First-principles data

compound & space group & method & atomic volume [Å^3/atom] & expt. \\
\hline
La2Ti4O11 & C2/c & r²SCAN & 12.7 & - \\
BaSr4Te5 & I4/mmm & r2SCAN+rVV10 & 38.4 & - \\
Ag$_{2}$MnSnTe$_{4}$ & I$\bar{4}$2m & r2SCAN+rVV10 & 32.4 & - \\
Cu$_{2}$HgSiTe$_{3}$S & Cm & r2SCAN+rVV10 & 25.2 & - \\
Li(NH$_{3}$)I & Cmc2$_{1}$ & r2SCAN+rVV10 & 15.8 & - \\
Nb$_{2}$P$_{5}$ & Pnma & r²SCAN & 16.0 & - \\
CuRhO$_{2}$ & P6$_{3}$/mmc & r²SCAN & 11.7 & CuRhO2 (R-3m): volume = 11.71 Å³/atom (diffraction) \\
ferric fluoride & Fd$\bar{3}$m & r2SCAN+U & 17.4 & volume = 17.20 Å³/atom (diffraction) \\
Pb$_{2}$PdCl$_{6}$ & P2$_{1}$/c & r2SCAN+rVV10 & 25.1 & - \\
NiPt$_{8}$ & I4/mmm & r²SCAN & 14.9 & - \\
Na$_{2}$MgSiO$_{4}$ & Pc & r²SCAN & 12.6 & volume = 12.65 Å³/atom (diffraction) \\
ordered Ba$_{0.25}$Sr$_{0.5}$Ca$_{0.25}$Se & P2/m & r2SCAN+rVV10 & 30.8 & - \\
Ba6Co2ON6 & R-3 & r²SCAN & 20.8 & - \\
Hg2Ge2AsP3 & C2, monoclinic & r²SCAN & 23.1 & - \\
Ca$_{4}$SbPO & I4mm & r²SCAN & 23.9 & - \\
scandium orthoniobate & Pnc2 & r²SCAN & 11.7 & - \\
CaMnSi2O6 & C2/c & r2SCAN+U & 11.6 & volume = 11.48 Å³/atom (diffraction) \\
HfTa$_{2}$C$_{3}$ & Immm & r²SCAN & 11.5 & - \\
InB$_{5}$O$_{8}$(OH)$_{2}$ & C2 & r²SCAN & 8.0 & - \\
LuBi$_{2}$O$_{4}$I & P4/mmm & r²SCAN & 18.2 & volume = 17.89 Å³/atom (diffraction) \\
cristobalite silicon(IV) oxide & P4$_{1}$2$_{1}$2 & r²SCAN & 14.3 & volume = 14.36 Å³/atom (301 K, diffraction) \\
GaGeTe & R-3m & r2SCAN+rVV10 & 27.7 & - \\
silver(I) orthoborate & R$\bar{3}$c & r²SCAN & 13.6 & volume = 13.59 Å³/atom (diffraction) \\
TiTaN & P3m1 & r²SCAN & 12.8 & - \\
rammelsbergite (nickel diarsenide) & - & r²SCAN & 16.3 & volume = 16.29 Å³/atom (diffraction) \\
Rb$_{2}$Mn$_{3}$S$_{4}$ & Ibam & r2SCAN+rVV10 & 24.0 & - \\
BaAg$_{2}$SnSe$_{4}$ & I222 & r2SCAN+rVV10 & 27.8 & volume = 27.81 Å³/atom (298 K, diffraction) \\
La$_{2}$H$_{5}$ & I4$_{1}$/amd & r²SCAN & 12.7 & - \\
NH$_{4}$Fe(HCO$_{2}$)Cl$_{2}$ & C2/c & r2SCAN+U+rVV10 & 11.8 & volume = 12.06 Å³/atom (90 K, diffraction) \\
BaMnN$_{3}$ & Cmcm & r²SCAN & 15.0 & - \\
Pt$_{2}$Sn$_{3}$ & P6$_{3}$/mmc & r²SCAN & 21.6 & volume = 21.08 Å³/atom (diffraction) \\
AgInTeS & Cc & r2SCAN+rVV10 & 28.4 & - \\